Simulation summary

As<sub>4</sub>Ba<sub>3</sub>Ca<sub>2</sub> (space group #12); HLE17; calculated band gap 0.32 eV
CaCdO<sub>4</sub>V (space group #8); PBEsol (remark: doubtful: the gap is so narrow that the bands may be crossed or inverted); calculated band gap 0.10 eV
27R-SiC (space group R3m); EV93; calculated band gap 2.21 eV; vs expt.: SiC (6H, P63mc): band gap = 3.0 eV (300 K)
CN<sub>2</sub>Zn (space group #166); mBJ; calculated band gap 3.58 eV; vs expt.: CN2Zn (I-42d): band gap = 4.32 eV (indirect gap)
O<sub>8</sub>SiZr<sub>3</sub> (space group #121), fixed Zr<sub>3</sub>GeO<sub>8</sub> cell; LDA; calculated band gap 3.85 eV
BiI<sub>6</sub>In<sub>2</sub>Rb (space group #146); HISS; calculated band gap 2.61 eV
SnZn4Se5 (space group Imm2), +0.5% biaxial strain in the (001) plane; DD-RSH-CAM; calculated band gap 1.56 eV
CsRbH2Te2 (space group Pm); WC; calculated band gap 2.37 eV